Computed values

Within HSE06 hybrid DFT, Cs<sub>2</sub>GeCl<sub>2</sub>At<sub>2</sub> (I4/mmm, No. 139) (in the unit cell of Cs<sub>2</sub>SnCl<sub>2</sub>At<sub>2</sub>) is found to have a m<sub>e</sub>* of 0.36 mₑ.
Within r²SCAN+D3(BJ), VPt2S2Se4 (P3m1) (spins ferromagnetic) is found to have a magnetic moment of 0.1 μB per atom.
the Y-U-Bi compound YUBi<sub>2</sub> (P4/mmm, No. 123) was studied in PET-OMat-S (machine-learned potential), where its elastic tensor component C<sub>44</sub> equals 11.68 GPa and its isotropic Poisson ratio (VRH) equals 0.310.
Mg<sub>2</sub>Sn<sub>4</sub>CN (P-3m1, No. 164) was studied in PET-OMAD-S (machine-learned potential), where its elastic tensor component C<sub>44</sub> equals 17.05 GPa, its isotropic Poisson ratio (VRH) equals 0.303, its longitudinal wave speed c<sub>L</sub> in a polycrystal equals 3.795 km s⁻¹, its polycrystalline shear wave velocity equals 2.019 km s⁻¹ and its Θ<sub>D</sub> (elastic) equals 251.1 K.
yttrium rhenium platinum silicide (Y<sub>2</sub>RePt<sub>3</sub>Si<sub>4</sub>) (P-4m2, No. 115) was studied in SG4, where its electronic DOS in a window of about ±0.2 eV centered on the Fermi energy equals 0.375 states/eV per atom.
Ba2CaCu2Tl2O8 (I4/mmm) (+0.8% uniaxial strain along [100]) was studied in PET-MAD-S 1.6 (machine-learned potential), where its mean atomic volume equals 15 Å3/atom. When unstrained Ba2CaCu2Tl2O8 (I4/mmm) is measured, the volume is 14.52 Å³/atom (diffraction).
AgLa<sub>2</sub>O<sub>3</sub>H (Immm, No. 71) was studied in r2SCAN meta-GGA, where its mean atomic volume equals 15 Å3/atom.
the Sc-Ru-Cu compound Sc<sub>2</sub>RuCu (Fm-3m, No. 225) was studied in vdW-DF3-opt1, where its mean atomic volume equals 16 Å3/atom.